DFT results

compound & symmetry & system & functional & remark & result & experiment \\
\hline
fcc elemental tantalum & - & - & AM05 & - & near-Fermi-level density of states (DOS, window half-width ≈ 0.2 eV) 1.208 states/eV per atom; mean Fermi speed 5.711 10⁵ m/s & - \\
KHf$_{2}$PbO$_{6}$ & No. 15 & - & LDA & doubtful: it includes the strain energy of another functional's geometry & ΔE$_{f}$ -2.83 eV per atom & - \\
NiAgSn2 & P21/m & on the lattice of NiCuSn2 & r2SCAN & - & near-Fermi-level density of states (DOS, window half-width ≈ 0.2 eV) 0.341 states/eV per atom & - \\
ordered PbMg$_{0.5}$Cd$_{0.5}$SnSe$_{3}$ & No. 5 & biaxial ε$_{∥}$ = -1%, (010) plane & BEEF-vdW & - & calculated band gap 0.21 eV & - \\
B2S2O9 & C2 & at 1.5 GPa & HSE06+D3 & - & calculated direct gap E$_{g}$,dir 9.676 eV; harmonic mean of the directional hole effective masses 2.364 mₑ & - \\
Ba$_{3}$Si$_{4}$ & No. 71 & - & PBEsol & - & average volume per atom 27.4 Å³ per atom & - \\
YCuO$_{3}$ & No. 167 & biaxial ε$_{∥}$ = +0.8%, (0001) plane & SevenNet-l3i5 (machine-learned potential) & - & average volume per atom 11.1 Å³ per atom & - \\
BaRh$_{3}$Zn$_{2}$ & No. 191 & - & r2SCAN & - & average volume per atom 18.1 Å³ per atom & - \\
Ba$_{2}$YAgO$_{4}$ & No. 123 & at 10 gigapascals & PET-OMat-S (machine-learned potential) & - & average volume per atom 18.6 Å³ per atom & - \\
Hf3SnC4 & Pm & - & PET-OMat-S (machine-learned potential) & - & ΔE$_{f}$ 0.22 eV per atom & - \\
Mg$_{4}$CuGa & No. 97 & - & PBEsol & - & average volume per atom 18.8 Å³ per atom & - \\
Ir2AgCu3Al2 & R3m & on the lattice of Ni2AgCu3Al2 & r2SCAN & - & average nearest-neighbor distance 2.478 Å; mean first-shell distance at the Ir site 2.648 Å & - \\
Mg$_{4}$La$_{4}$BiP$_{3}$O$_{2}$ & No. 38 & - & LDA & - & near-Fermi-level density of states (DOS, window half-width ≈ 0.4 eV) 0.457 states/eV per atom & - \\
lanthanum iron oxide & No. 167 & - & PBEsol+SOC & - & net magnetization 0.58 μ_B/atom & LaFeO3 (orthorhombic perovskite, Pnma): saturation moment per atom 0.0088 μB (single crystal, in a saturating field, weak ferromagnetic moment of canted antiferromagnet) \\
Ti$_{2}$ZrSe$_{5}$Te & No. 156 & biaxial ε$_{∥}$ = +1.5%, (0001) plane & r2SCAN & doubtful: the average over energy may be far from the value at the Fermi level itself, and can even change the other way & near-Fermi-level density of states (DOS, window half-width ≈ 0.2 eV) 0.214 states/eV per atom & - \\
ordered CdSe$_{0.5}$S$_{0.25}$Te$_{0.25}$ & No. 1 & ordered P1 structure with 60% unlike-atom pairs & Stillinger-Weber (force field) & - & average volume per atom 28.4 Å³ per atom & - \\
RuCo$_{4}$Al$_{5}$ & No. 65 & - & vdW-DF3-opt1 & - & near-Fermi-level density of states (DOS, window half-width ≈ 0.2 eV) 0.294 states/eV per atom & - \\
FePt3Ni2 & P1 & P1 order & r2SCAN+rVV10 & doubtful: it includes the strain energy of another functional's geometry & ΔE$_{f}$ -0.17 eV per atom & - \\
Ti2Nb2IrCu & P4/mmm & - & r2SCAN+SOC & - & near-Fermi-level density of states (DOS, window half-width ≈ 0.2 eV) 0.888 states/eV per atom & - \\
Ga$_{2}$AlN$_{3}$ & No. 21 & - & r2SCAN & - & Hill shear modulus 116.6 GPa; E$_{VRH}$ 292.7 GPa; ν$_{VRH}$ 0.255; estimated Vickers hardness (empirical correlation) 17.61 GPa; isotropic aggregate V$_{P}$ 8.251 km s⁻¹ & - \\
C$_{28}$H$_{32}$CdO$_{9}$ & No. 5 & - & GW (G0W0@r2SCAN) & - & calculated band gap 5.14 eV & - \\
MnFe2PdNi2 & Pmmm & at 3 GPa & PBEsol & - & near-Fermi-level density of states (DOS, window half-width ≈ 0.4 eV) 0.966 states/eV per atom; maximum local spin moment 2.836 μB & - \\
MoPtGa & No. 65 & +2% axial strain in the [100] direction & HISS+SOC & - & calculated band gap 0.00 eV & - \\
Ti$_{4}$V$_{2}$Ge$_{5}$ & No. 72 & - & PBEsol & - & ΔE$_{f}$ -0.69 eV per atom & - \\
CaPd$_{2}$Sn$_{2}$ & No. 139 & - & PBEsol & - & near-Fermi-level density of states (DOS, window half-width ≈ 0.2 eV) 0.506 states/eV per atom & - \\
delta′-dititanium nitride & - & - & r2SCAN & - & ΔE$_{f}$ -1.47 eV per atom & Ti2N (P42/mnm): formation enthalpy -397.4 kJ/mol (handbook value quoted as experimental) \\
Ge$_{6}$Si$_{5}$C$_{3}$ & No. 8 & -2% axial strain in the [001] direction & GFN1-xTB (tight binding) & - & near-Fermi-level density of states (DOS, window half-width ≈ 0.4 eV) 0.072 states/eV per atom & - \\
NiF3 & R-3 & - & HSE12 & - & net magnetization 0.25 μ_B/atom & - \\
Sc$_{3}$CAs & No. 63 & - & PET-OMat-S (machine-learned potential) & - & Hill shear modulus 58.39 GPa; E$_{VRH}$ 146.0 GPa; ν$_{VRH}$ 0.250; isotropic aggregate V$_{P}$ 6.435 km s⁻¹; polycrystalline shear wave velocity 3.715 km s⁻¹; elastic Debye temperature θ$_{D}$ 473.8 K & - \\
L12 VCo$_{3}$ & - & biaxial ε$_{∥}$ = +1.6%, (001) plane & TM & - & near-Fermi-level density of states (DOS, window half-width ≈ 0.2 eV) 0.744 states/eV per atom; mean Fermi speed 2.823 10⁵ m/s; E$_{strain}$ 7.790 meV/atom; ⟨σ$_{∥}$⟩ (tension positive) 6.901 GPa & - \\
TiSn$_{3}$SSe$_{7}$ & No. 6 & biaxial ε$_{∥}$ = -0.8%, (001) plane & MGGAC & - & median of the optical transition energies 4.353 eV & - \\
CsHgN$_{3}$O$_{6}$ & No. 146 & - & HSE06 & - & calculated direct gap E$_{g}$,dir 3.545 eV & - \\